Q: What does r2SCAN+D4 give for monoclinic zinc tungstate?
A: The mean atomic volume is 10.9 Å3/atom.
Experiment gives ZnWO4 (P2/c) a volume of 11.07 Å³/atom (293 K, diffraction).

Q: What does r2SCAN+rVV10 give for cesium calcium phosphate (space group R3, #146)?
A: The mean atomic volume is 21.0 Å3/atom.

Q: What does r2SCAN+rVV10 give for zirconium trisulfide (space group P2₁/m, #11)?
A: The mean atomic volume is 20.9 Å3/atom.

Task: estimate the r²SCAN result for KCaF3 (space group Pnma).
Answer: mean atomic volume 16.6 Å3/atom

Q: What does r2SCAN+rVV10 give for AsOYZn (space group P4/nmm, #129)?
A: The mean atomic volume is 17.0 Å3/atom.

Q: What does r2SCAN+rVV10 give for As₃Sn₄ (space group R-3m, #166)?
A: The mean atomic volume is 24.9 Å3/atom.
In experiments on it, the volume is 24.76 Å³/atom (diffraction).

Task: estimate the GGA-PBE result for HgS₂Ta (space group P-6m2, #187).
Answer: mean atomic volume 23.9 Å3/atom

Task: estimate the r²SCAN result for Hf₂Pd₂Sr (space group I4/mmm, #139).
Answer: mean atomic volume 21.7 Å3/atom